DFT results

Within HSE06+D3, MoH3F3 in R3m (at 4 GPa) is found to have a volume of 8.0 Å³ per atom. Within r2SCAN, V5Mn4Cu in P4/mmm is found to have a volume of 11.8 Å³ per atom. Within HSE12+SOC, Ca2MgCu4Ga3 in P-4m2 is found to have a calculated electronic band gap of 0.00 eV. Within MACE-MPA-0 (machine-learned potential), Ti2FeIr2CoAl2 in P-4m2 is found to have a modulus of rigidity (Hill average) of 88.56 GPa, a Young's modulus (Voigt–Reuss–Hill average) of 232.9 GPa, an elastic modulus C11 of 349.1 GPa, an elastic modulus C12 of 108.6 GPa, an elastic modulus C13 of 173.8 GPa and an elastic modulus C33 of 280.1 GPa. Within GW (G0W0@r2SCAN), C8H4N2 in P2_1/c (at 3 GPa) is found to have a calculated electronic band gap of 5.10 eV. Within r2SCAN, ScMn2Ga5 in I4/mmm (no spin) (remark: doubtful: it includes the strain energy of another functional's geometry) is found to have an energy difference ΔE with respect to the ferromagnetically initialised state of 1118 meV per Mn atom. ScNbInC in P-3m1 was studied in r2SCAN+SOC, where its formation enthalpy equals -0.64 eV/atom. Re2Co3Zn in P-3m1 was studied in r2SCAN, where its density ρ equals 13.59 g/cm^3, its mean distance to the closest neighbouring atom equals 2.513 angstrom, its unit-cell parameter a equals 4.142 angstrom, its lattice parameter c equals 10.11 angstrom and its Re-site bond distance averaged over the first neighbor shell equals 2.675 angstrom. Rh2CuAl4 in R-3m was studied in r2SCAN, where its density ρ equals 6.213 g/cm^3, its mean distance to the closest neighbouring atom equals 2.494 angstrom, its unit-cell parameter a equals 4.195 angstrom, its lattice parameter c equals 19.85 angstrom and its avg. NN distance at the Rh site (11 neighbors) equals 2.637 angstrom. Within HSE06, V2NbGa2 in P4/mbm (-1.6% uniaxial strain along [110]) is found to have a volume of 14.7 Å³ per atom. Within r2SCAN-L, DyOF in R-3m is found to have a magnetic moment per atom of 1.67 μB/atom. Ru2Ni3Al3Si2 in Amm2 (+3% biaxial strain in the (001) plane) was studied in PET-MAD-S 1.6 (machine-learned potential), where its volume equals 12.5 Å³ per atom. SrTi3O7 in P21/m was studied in r2SCANh, where its calculated smallest valence-to-conduction band gap at the same k-point equals 4.065 eV. Within LAK, CaF2-type platinum dialuminide (+2% uniaxial strain along [111]) is found to have a near-Fermi-level density of states (DOS, window half-width ≈ 0.2 eV) of 0.379 states/eV per atom, an average Fermi velocity of 10.30 10⁵ m/s, a ΔE vs. the undeformed cell of 3.420 meV/atom and a σ (uniaxial, tension positive) of 3.008 GPa. FeTi2S4 in C2/m (at 2 GPa) was studied in MACE-MPA-0 (machine-learned potential), where its volume equals 15.4 Å³ per atom. Within LDA, PdNbSe in P2_13 is found to have a near-Fermi-level density of states (DOS, window half-width ≈ 0.4 eV) of 1.025 states/eV per atom. CdAuF5 in P-1 was studied in SevenNet-0 (machine-learned potential), where its B0 equals 21 GPa. Within BLYP, Cr4Zn2CAs in P-3m1 is found to have a calculated electronic band gap of 0.00 eV. TaW4MoN6 in P-6m2 (+3% biaxial strain in the (11-20) plane, other dimensions held) was studied in PBEsol+DMFT, where its maximum long-time d-shell magnetic moment in the paramagnetic phase equals 0.643 Bohr magnetons, its largest unscreened (instantaneous) d-shell local moment equals 1.872 Bohr magnetons and its quasiparticle mass enhancement equals 1.274. FePt6Ni in P4/mmm (+4.5% biaxial strain in the (001) plane) was studied in r2SCAN, where its near-Fermi-level density of states (DOS, window half-width ≈ 0.4 eV) equals 1.000 states/eV per atom, its DOS spin polarization near EF equals -22.81 % and its maximum local spin moment equals 3.517 Bohr magnetons. Within r2SCAN, Mg2AsP7 in P1 (-3% uniaxial strain along [001], other dimensions held) is found to have a calculated electronic band gap of 0.52 eV. Within MS2, molybdenum mononitride (MoN) in P6_3/mmc is found to have a near-Fermi-level density of states (DOS, window half-width ≈ 0.2 eV) of 0.356 states/eV per atom. Within r2SCAN, Sr4Pb3O10 in I4/mmm is found to have a volume of 15.6 Å³ per atom. Bi2Se2Te in I4/mmm was studied in rMS-RPBEl, where its calculated electronic band gap equals 0.00 eV. Measurements on Bi2Se2Te (alloy, R-3m) find a band gap of 0.25 eV (ARPES at 10-80 K). Within PBEsol, Ni4In3Sn3Sb2 in R3m is found to have a volume of 19.7 Å³ per atom. SnCd2HgS4 in I-42m was studied in HSE06, where its volume equals 27.6 Å³ per atom. Ce3Pt4Ge2Si2 in Immm (at 3 GPa) was studied in HSE06 (remark: doubtful: the cells may be in different spin or electronic states, so their differences needn't come from the stated change), where its near-Fermi-level density of states (DOS, window half-width ≈ 0.4 eV) equals 0.469 states/eV per atom and its DOS spin polarization near EF equals 1.04 %. C10H12N4O5Te in P1 was studied in rVV10, where its calculated electronic band gap equals 2.64 eV. Within PBEsol, HfZr2TiN2 in Pm is found to have a formation enthalpy of -1.40 eV/atom. Within r2SCAN+D3(BJ), C3HClTe3 in P2_1/c is found to have a formation enthalpy of 0.48 eV/atom. Within PBEsol, Pb7S5Se2 in C2/m (-1.5% biaxial strain in the (001) plane) is found to have a ΔE vs. the undeformed cell of 3.663 meV/atom and an average in-plane stress (tensile positive) of -1.502 GPa. BaPb4Se5 in Immm was studied in r2SCAN (remark: doubtful), where its directional harmonic mean hole mass ⟨1/mh*⟩⁻¹ equals 0.277 m_0.